Computed values

r²SCAN-L predicts that MnRhPtGa (F-43m) has a formation energy of -0.57 eV per atom.

SevenNet-l3i5+D3(BJ) (machine-learned potential) predicts that monoclinic SO3 (No. 14) has a lowest Γ-point phonon frequency excluding acoustic modes (imaginary reported as negative) of 34.70 cm^-1.

HSE06 predicts that monoclinic SrSn5Te6 (No. 12) has a conduction-band effective mass of 0.14 m0.

PET-OMAD-S (machine-learned potential) predicts that orthorhombic HfTiS4 (No. 74) has a formation energy of -1.46 eV per atom.

HSE06 gives monoclinic Ga2PAs (No. 8) a formation energy of -0.48 eV per atom.

PBEsol gives In2Ga5N7 (R3m) (remark: doubtful: the gap is so narrow that the bands may be inverted) a conduction-band effective mass of 0.07 m0.

PBEsol gives ZrPd2 (Fddd) a lowest Γ-point phonon frequency excluding acoustic modes (imaginary reported as negative) of 42.71 cm^-1, a dimensionless electron–phonon coupling λ_el-ph of 0.198 and a mean free path of electrons at 300 K of 13.81 nm.

LDA gives tetragonal Hg3ZnTe4 (No. 121) a formation energy of -0.21 eV per atom.

LDA predicts that wurtzite ZnO (No. 186) (remark: without LO-TO splitting) has a highest optical phonon frequency at Γ of 558 cm^-1. As measured, ZnO (P63mc) has a highest zone-centre phonon of 552 cm⁻¹ (the silent B1 mode, at 10 K, by inelastic neutron scattering, on a single crystal).

HLE17 predicts that AlRhF6 (R-3) (remark: doubtful) has a m_h* (harmonic average over directions) of 6.449 m0.

r2SCAN predicts that monoclinic CdCu2GeTeSe3 (No. 8) (constrained to the MgCu2GeTeSe3 lattice) (remark: without LO-TO splitting) has a highest optical phonon frequency at Γ of 260 cm^-1.

r2SCAN gives B20 MnSi (No. 198) (+2.25% (001) biaxial strain, out-of-plane dimension fixed) (remark: without LO-TO splitting) a highest optical phonon frequency at Γ of 417 cm^-1. When unstrained MnSi (P213) is measured, the highest zone-centre phonon is 447 cm⁻¹ (single crystal, 288 K, Raman scattering).

LDA gives rhombohedral Sr2P (No. 166) a mean density of states in a window of roughly ±0.4 eV centred on E_F of 0.562 states/eV per atom.

rev-vdW-DF2 gives cubic NiAlGe (No. 216) (under uniaxial strain of +1.6% in the [110] direction) (remark: without LO-TO splitting) a highest optical phonon frequency at Γ of 268 cm^-1.

r2SCAN predicts that tetragonal NaInGeO4 (No. 82) (remark: doubtful) has a m_h* (harmonic average over directions) of 6.026 m0.

optB88-vdW predicts that trigonal HfPtS4 (No. 164) (ε_biax = +2% in the (0001) plane) has a lowest Γ-point phonon frequency excluding acoustic modes (imaginary reported as negative) of 37.75 cm^-1.